Compound	Symmetry	System	Functional	Remark	Result	measured
WTeO6	P4/mmm, tetragonal	-	r2SCAN+rVV10	doubtful	electronic DOS in a window of about ±0.2 eV centered on the Fermi energy 0.066 states/eV per atom	-
Pb2HfSnO6	P4/mmm, tetragonal	-	DFT (PBEsol)	-	E_form -1.99 eV per atom	-
CsKPb2I6	P4/mmm, tetragonal	-	PET-OMAD-S (machine-learned potential)	-	cell volume per atom 48.5 Å^3/atom	-
CoZnTe2	P-3m1, trigonal	under uniaxial strain of -0.75% in the [11-20] direction	DFT (PBEsol)	-	cell volume per atom 19.6 Å^3/atom	-
zinc(II) sulfide (ZnS)	P63/mmc, hexagonal	-	DFT (PBEsol)	-	bulk modulus K 98 GPa	ZnS (cubic, F-43m): bulk modulus = 76.5 GPa (single crystal, 293 K, from single-crystal elastic constants)
NbMoN2	P-6m2	at 5 GPa	MACE-MPA-0 (machine-learned potential)	-	wavenumber of the lowest-lying optical phonon at the Brillouin zone centre (negative if imaginary) 179.9 cm-1	-
Pd3CoB4	Pm, monoclinic	constrained to the Fe3CoB4 lattice	DFT (PBEsol)	-	theoretical band gap 0.00 eV	-
SnPtS2Se2	-	two-dimensional (2D) nanosheet, both in-plane lattice constants changed by +0.8%	PW91	-	electron effective mass m* 0.54 mₑ	-
GeSi2C3	P63mc, hexagonal	constrained to the SnSi2C3 lattice	HSE06@PBE	-	theoretical band gap 2.61 eV	-
SbB3N4	Imm2, orthorhombic	-	PBE+D3(BJ)	-	cell volume per atom 13.1 Å^3/atom	-
Sb2AlP3	P3m1, trigonal	-	DFT (PBEsol)	-	ρ_calc 3.756 g/cm³; avg. NN distance rNN 2.476 Å; lattice parameter along the a axis 3.803 Å; lattice constant c 12.83 Å; average distance from the Sb site to its 4 nearest neighbors 2.817 Å	-
H2InFeSe4	Pm	-	DFT (PBEsol)	-	E_form -0.14 eV per atom	-
MnP-type nickel monosilicide	-	under biaxial strain of +0.5% in the (001) plane	DFT (PBEsol)	-	theoretical band gap 0.00 eV	unstrained NiSi (Pnma): band gap = 0 eV (metallic, no gap)
TiMo	P4/mmm, tetragonal	-	DFT (PBE)	-	cell volume per atom 16.3 Å^3/atom	-
InGa3N3As	Cm, monoclinic	-	DFT-LDA	-	S-wave velocity of the polycrystalline material 3.075 km s⁻¹; elastic-constant Debye temperature TD 418.2 K	-
indium(II) telluride-II	-	under uniaxial strain of -3% in the [001] direction	PBE+D3(BJ)	-	theoretical band gap 0.00 eV	unstrained InTe (I4/mcm): band gap = 0.22 eV (polycrystal, optical absorption)